## Cu₂Au₃Sn intermetallic [Cmmm]
r2SCAN+SOC results
density of electronic states g(E) within roughly 0.2 eV on either side of the Fermi level: 0.284 states/eV per atom

## V₄CuAgGa₂ intermetallic [Pm]
r²SCAN results
density of electronic states g(E) within roughly 0.2 eV on either side of the Fermi level: 0.575 states/eV per atom

## CLu₄Se₃ [Cmmm], on the lattice of Lu4CS3
r²SCAN results
density of electronic states g(E) within roughly 0.2 eV on either side of the Fermi level: 0.239 states/eV per atom

## TaV₇ intermetallic [I4/mmm]
N12 results
density of electronic states g(E) within roughly 0.2 eV on either side of the Fermi level: 1.826 states/eV per atom

## In3GaTe3Se [Cm], -0.75% uniaxial strain along [010]
LDA results
density of electronic states g(E) within roughly 0.2 eV on either side of the Fermi level: 0.419 states/eV per atom

## manganese monogermanide [P2₁3]
r²SCAN results
density of electronic states g(E) within roughly 0.2 eV on either side of the Fermi level: 0.492 states/eV per atom
spin polarization near the Fermi level: -15.05 %
maximum local spin moment: 2.857 μB
expt.: ordered moment = 1.83 μB (B20 cubic, for Mn, 10 K, neutron powder diffraction)

## Ru3RhNiAl5 [P4mm]
HSE06 results
remark: doubtful
density of electronic states g(E) within roughly 0.2 eV on either side of the Fermi level: 0.265 states/eV per atom

## TiPtAg₂ intermetallic [P2₁/m], on the lattice of TiPtCo2
PBEsol results
density of electronic states g(E) within roughly 0.2 eV on either side of the Fermi level: 0.565 states/eV per atom

## HfTa₃Zr₄ intermetallic [Cmmm]
LDA results
density of electronic states g(E) within roughly 0.2 eV on either side of the Fermi level: 1.535 states/eV per atom

## Mn₅Pd intermetallic [P-3m1], on the lattice of Co5Pd
HSE06 results
density of electronic states g(E) within roughly 0.2 eV on either side of the Fermi level: 0.444 states/eV per atom
spin polarization near the Fermi level: -13.05 %
maximum local spin moment: 3.532 μB

## V₂WNb₂ intermetallic [R-3m]
r2SCAN+SOC results
density of electronic states g(E) within roughly 0.2 eV on either side of the Fermi level: 1.245 states/eV per atom

## TiAg₅ intermetallic [P4/mmm]
PBEsol+SOC results
density of electronic states g(E) within roughly 0.2 eV on either side of the Fermi level: 0.625 states/eV per atom
maximum local spin moment: 0.692 μB
largest single-atom μ_orb (magnitude): 0.014 μB

## Al₃Cu₄ intermetallic [I4/mmm], +0.5% uniaxial strain along [001]
r²SCAN results
density of electronic states g(E) within roughly 0.2 eV on either side of the Fermi level: 0.185 states/eV per atom
E_strained − E_unstrained: 0.077 meV atom⁻¹
uniaxial normal stress (compression negative): 0.492 GPa

## Zr2WRu3Si3 [Amm2], +3% biaxial strain in the (001) plane, other dimensions held
SG4 results
density of electronic states g(E) within roughly 0.2 eV on either side of the Fermi level: 0.627 states/eV per atom
E_strained − E_unstrained: 40.13 meV atom⁻¹
average in-plane stress (tensile positive): 13.40 GPa

## VMo8 [I4/mmm], +2.4% biaxial strain in the (001) plane, other dimensions held
HSE06 results
density of electronic states g(E) within roughly 0.2 eV on either side of the Fermi level: 0.432 states/eV per atom

## SrIn4As2 [C2/m]
HSE06 results
density of electronic states g(E) within roughly 0.2 eV on either side of the Fermi level: 0.322 states/eV per atom

## Pt [Im-3m]
MVS results
density of electronic states g(E) within roughly 0.2 eV on either side of the Fermi level: 0.846 states/eV per atom
Fermi velocity averaged over the Fermi surface: 7.737 10⁵ m/s

## MoRh₂Co intermetallic [Cmcm]
MN15-L results
remark: doubtful
density of electronic states g(E) within roughly 0.2 eV on either side of the Fermi level: 0.590 states/eV per atom
spin polarization near the Fermi level: -4.69 %
maximum local spin moment: 1.908 μB

## calcium ruthenium nitride CaRuN₃ [Cmcm], on the lattice of CaFeN3
OFR2 results
density of electronic states g(E) within roughly 0.2 eV on either side of the Fermi level: 0.453 states/eV per atom

## CoCu₃ intermetallic [P4/nmm]
HISS results
density of electronic states g(E) within roughly 0.2 eV on either side of the Fermi level: 0.269 states/eV per atom
spin polarization near the Fermi level: -23.87 %

## LiCuAg₃Zn₄ intermetallic [Imm2], +1% biaxial strain in the (010) plane
r²SCAN results
density of electronic states g(E) within roughly 0.2 eV on either side of the Fermi level: 0.256 states/eV per atom
E_strained − E_unstrained: 1.478 meV atom⁻¹
average in-plane stress (tensile positive): 1.629 GPa

## Zr2Ta5 [I4/mmm]
r²SCAN results
density of electronic states g(E) within roughly 0.2 eV on either side of the Fermi level: 1.309 states/eV per atom

## ScPtAuCu intermetallic [Pmmm]
r²SCAN results
density of electronic states g(E) within roughly 0.2 eV on either side of the Fermi level: 0.569 states/eV per atom
Fermi velocity averaged over the Fermi surface: 4.354 10⁵ m/s

## Ti₈Ni intermetallic [I4/mmm]
HSE06 results
density of electronic states g(E) within roughly 0.2 eV on either side of the Fermi level: 1.228 states/eV per atom